Computed values

| Formula | Space group | System | Theory | Remark | Result | experiment |
|---|---|---|---|---|---|---|
| MgSiPAs | I212121 | - | CAM-B3LYP | - | calculated E$_{g}$ 4.60 eV | - |
| epsilon-indium(II) selenide | P-6m2 | uniaxial [11-20] strain of +1.5% | HSE06+D3 | - | calculated E$_{g}$ 1.10 eV | unstrained InSe (P-6m2): band gap 1.31 eV (4 K, near-band-edge photoluminescence peak) |
| B$_{2}$NAs | P-4m2 | uniaxial [001] strain of -0.8% | HSE06 | - | lattice parameter along the a axis 2.976 Å; c 4.233 Å; crystal density 4.895 g/cm3; mean nearest-neighbour distance 1.770 Å; minimum first-shell distance around N 1.704 Å; longest N bond length in the first coordination shell 1.704 Å | - |
| ScCaS$_{2}$ | P6$_{3}$/mmc | - | HSE06 | doubtful: it includes the strain energy of another functional's geometry | enthalpy of formation -2.09 eV/atom | - |
| InGa3As4 | P-4m2 | - | PBEsol+D3(BJ) | - | enthalpy of formation -0.22 eV/atom | - |
| MgMoN2 | P63/mmc | -0.8% uniaxial strain along [11-20] | PBEsol | - | volume per atom 9.5 Å^3/atom | unstrained MgMoN2 (P63/mmc): volume 9.68 Å³/atom (298 K, diffraction) |
| Ba3B2Sn3O12 | P-62m | on the lattice of Ba3B2Ti3O12 | DSH | - | calculated E$_{g}$ 6.89 eV | - |
| NbTaHfC$_{3}$ | Imm2 | - | r2SCAN+D3(BJ) | - | N(E) within ~0.2 eV of E$_{F}$ 0.279 states/eV per atom | - |
| Cs4ZnP2 | R-3m | (0001) plane strained biaxially by +0.8% | PBEsol+D3(BJ) | - | calculated minimum direct band gap 1.064 eV | - |
| SrRhSi6 | P4/mmm | - | PBEsol+DMFT | - | largest long-lived d-shell local moment in the paramagnetic state 0.040 μ_B; largest unscreened (instantaneous) d-shell local moment 1.148 μ_B; quasiparticle mass enhancement 1.006 | - |
| Cd$_{3}$PbSe$_{3}$Te | Pmm2 | under biaxial strain of +3% in the (010) plane | r2SCAN+rVV10 | - | volume per atom 33.2 Å^3/atom | - |
| downeyite (selenious anhydride) | - | - | G0W0+BSE | - | electron–hole binding energy of the lowest direct excitonic state 1.019 eV; energy of the lowest optically active exciton 4.928 eV; RI at 589 nm (incl. excitons) 2.088 | refractive index 1.76 (at 589 nm) |
| Al5N4P | Imm2 | - | AM05 | - | volume per atom 11.9 Å^3/atom | - |
| HgGaS2 | I4/mcm | - | sX-LDA | - | N(E) within ~0.2 eV of E$_{F}$ 0.247 states/eV per atom | - |
| CrRbS$_{2}$ | R3m | under biaxial strain of -2% in the (10-10) plane | SevenNet-l3i5 (machine-learned potential) | without LO-TO splitting | highest optical phonon frequency at Γ 300 cm-1 | - |
| Ge$_{2}$W | I4/mmm | - | PET-OMat-S (machine-learned potential) | - | volume per atom 15.4 Å^3/atom | - |
| Mo$_{2}$Ta$_{2}$CN$_{3}$ | Pm | - | MACE-MPA-0 (machine-learned potential) | - | lowest zone-center optical phonon frequency (negative if imaginary) 127.9 cm-1 | - |
| Ir$_{5}$Re | Cmmm | - | OFR2 | - | enthalpy of formation -0.10 eV/atom | - |
| YCsSSe | R3m | with the lattice vectors of CsScSSe | DD-RSH-CAM | - | calculated minimum direct band gap 3.630 eV | - |
| ordered Cd$_{0.5}$Zn$_{0.5}$Te | Pmm2 | under biaxial strain of -2% in the (001) plane | PET-OMat-S (machine-learned potential) | - | lowest zone-center optical phonon frequency (negative if imaginary) 27.92 cm-1 | - |
| CuCoP | F-43m | - | MACE-MPA-0 (machine-learned potential) | - | longitudinal sound velocity v$_{l}$ (polycrystalline) 5.971 km s⁻¹; transverse acoustic velocity v$_{T}$ in polycrystalline form 2.886 km s⁻¹; elastic Debye temperature θ$_{D}$ 419.3 K | - |
| nickel(II) perrhenate | P-3m1 | under biaxial strain of +3% in the (0001) plane | rVV10 | - | net spin moment 0.18 Bohr magnetons per atom | - |
| Sn$_{3}$GeSi$_{2}$ | P-1 | - | HSE06 | - | volume per atom 27.3 Å^3/atom | - |
| Ta6NiPt | Pm-3 | - | MACE-MPA-0 (machine-learned potential) | - | VRH shear modulus G 96.17 GPa; isotropic Young's modulus in the Voigt–Reuss–Hill (VRH) scheme 252.7 GPa; maximum zone-centre vibrational frequency of the computational cell 125.9 cm-1; ΔH$_{mix}$ relative to Ta$_{3}$Pt (Pm-3n) and Ta$_{3}$Ni (Pm-3n) 12.55 meV atom⁻¹; Poisson's ratio (Hill) 0.314; longitudinal sound velocity v$_{l}$ (polycrystalline) 4.600 km s⁻¹ | - |
| NbSc$_{2}$Si$_{2}$ | P4/mbm | - | SevenNet-l3i5 (machine-learned potential) | - | c$_{44}$ 63.02 GPa; Poisson's ratio (Hill) 0.294; longitudinal sound velocity v$_{l}$ (polycrystalline) 6.855 km s⁻¹; transverse acoustic velocity v$_{T}$ in polycrystalline form 3.703 km s⁻¹; elastic Debye temperature θ$_{D}$ 467.2 K | - |
| bcc elemental barium | - | - | HSEsol | - | calculated E$_{g}$ 0.00 eV | band gap 0 eV (bcc, a metal, no gap) |
| In$_{3}$GaP$_{3}$Bi | Pmm2 | - | PBEsol | - | volume per atom 26.5 Å^3/atom | - |
| HfCdN$_{2}$ | I4$_{1}$/amd | - | HSE06 | - | volume per atom 12.7 Å^3/atom | - |
| Zn$_{3}$PtMg$_{2}$ | R-3m | - | BLYP | without LO-TO splitting | highest optical phonon frequency at Γ 325 cm-1 | - |
| Ru$_{3}$VB | Pm-3m | - | SevenNet-0 (machine-learned potential) | - | longitudinal sound velocity v$_{l}$ (polycrystalline) 5.854 km s⁻¹; transverse acoustic velocity v$_{T}$ in polycrystalline form 2.868 km s⁻¹; elastic Debye temperature θ$_{D}$ 407.0 K | - |
| Zr$_{2}$Hf$_{2}$O | P-3m1 | - | HSE06 | - | calculated E$_{g}$ 0.00 eV | - |
| WSTe | P-3m1 | on the lattice of HfSTe | HSE06 | - | calculated E$_{g}$ 0.00 eV | - |